First-principles data

| formula | space group | system | theory | volume [Å^3/atom] | experiment |
|---|---|---|---|---|---|
| scheelite O₄SrW | I4₁/a, No. 88 | - | r2SCANh | 15 | - |
| TiTaSi | P-62m | - | r2SCAN | 16 | - |
| GaGe₂Sr | Cmcm, No. 63 | - | r2SCAN | 24 | - |
| Nb16S | P4/mmm | no spin | r2SCAN | 18 | - |
| CuNbO3F | P-1 | - | r2SCAN+U | 12 | volume = 12.44 Å³/atom (diffraction) |
| PdTa₄ | P4/nmm, No. 129 | - | r2SCAN | 17 | - |
| Ga₂MnTi | P4/mmm, No. 123 | - | r2SCAN | 15 | - |
| Bi2(SeO3)2(SeO4) | C2/c | - | HSEsol | 15 | volume = 14.59 Å³/atom (173 K, diffraction) |
| Cu2AgSn | Fm-3m | - | r2SCAN | 16 | - |
| CuLaNaTe₄ | P4/nmm, No. 129 | - | r2SCAN+rVV10 | 28 | - |
| Ba16Zr3Ti12WO48 | R3m | - | r2SCANh | 13 | - |
| K3BiTe3 | P213 | - | r2SCAN+rVV10 | 39 | volume = 39.82 Å³/atom (diffraction) |
| Na₃OPS₃ | Cmc2₁, No. 36 | - | r2SCAN | 20 | volume = 20.36 Å³/atom (diffraction) |
| K₃O₇U₂ | I4/mmm, No. 139 | - | r2SCAN | 17 | - |
| Li3Mg2Hg | Amm2 | - | r2SCAN+rVV10 | 19 | - |
| Ba₇O₁₆Pb | I4mm, No. 107 | - | PBE0 | 16 | - |